Computed values

Formula, Space group, Method, Remark, Result, experimental value
WOs3Ir, "P2_1/m, #11", r²SCAN, -, formation energy -0.14 eV per atom, -
Fe3ThN4, "I-42m, #121", r²SCAN, the magnetic order is undecided, magnetic moment 0.08 μB per atom, -
WTeO6, P21/c, r²SCAN, -, magnetic moment 0.00 μB per atom, -
LiAsSe2, P21/c, HSE, -, calculated least direct gap 2.58 eV, LiAsSe2 (Cc): band gap 1.06 eV (powder)
K2Ag2GeSe4, "P2/c, #13", r2SCAN+rVV10, -, magnetic moment 0.00 μB per atom, -
elpasolite Rb2NaYF6, Fm-3m, r²SCAN, -, volume 17.2 Å³ per atom, volume 17.59 Å³/atom (diffraction)
cubic SrF2, -, DD-r2SCANH with spin-orbit coupling, -, calculated band gap 12.42 eV, -
La4O4(O2)F2, "Cmm2, #35", r²SCAN, -, magnetic moment 0.00 μB per atom, -